DFT results

* RhPd4Zn5 (P4/mmm), (101) surface, 5.9 Å film: r²SCAN electronic DOS in a window of about ±0.2 eV centered on the Fermi energy 0.360 states/eV per atom
* Hf2TaSe6 (R-3): r²SCAN+D3(BJ) electronic DOS in a window of about ±0.4 eV centered on the Fermi energy 0.383 states/eV per atom
* Pt2SnSi2 (P63/mmc), As substituting for Sn, 1 in 8: MACE-MPA-0 (machine-learned potential) substitutional energy 0.51 eV
* Cu2HfIn2Ni2Ti (P-4m2), Tl_In (site 1 of 2), on 1 of 8 sublattice sites: optPBE-vdW electronic DOS in a window of about ±0.4 eV centered on the Fermi energy 0.489 states/eV per atom
* Co3Fe2Ga(10-10) slab (P-3m1), 3.4 Å thick film: HSE06 calculated band-gap energy 0.00 eV
* B4CO4 (I-4), (110) surface, 4.0 Å film: GW (G₀W₀@r²SCAN) calculated lowest direct bandgap 7.606 eV
* Nb4RuRhAl6 (P-3m1): PBEsol calculated band-gap energy 0.00 eV
* InNi2Sn4Y4 (P-1), neutral V_Y (16-fold site), 33-atom supercell: SOGGA11 electronic DOS in a window of about ±0.4 eV centered on the Fermi energy 0.535 states/eV per atom
* AlLuSi (Cmcm): r²SCAN cell parameter a 3.947 Å, length of lattice vector b 9.999 Å, unit cell dimension c 5.578 Å, mass density 6.941 g/cm³, mean distance to the closest neighbouring atom 2.693 Å, shortest interatomic distance 2.623 Å [experiment: a = 3.96, b = 10.049, c = 5.607 Å (295 K, powder X-ray diffraction, on the paper's own axes)]
* C7Ta3Ti2V2 (R-3m): PBEsol single-crystal elastic constant C33 566.2 GPa, single-crystal elastic constant C44 247.1 GPa, ν_H 0.209
* CaRh2GeP (I4mm): r²SCAN atomic volume 16.7 Å³/atom
* BiO3Sr (C2/c), As_Bi (site 2 of 2), on 1 of 8 sublattice sites: r²SCAN cell parameter a 10.23 Å, length of lattice vector b 5.972 Å, unit cell dimension c 10.47 Å, average distance from the dopant site to its 6 nearest neighbors 1.876 Å, volumetric strain based on volume per atom -3.229 %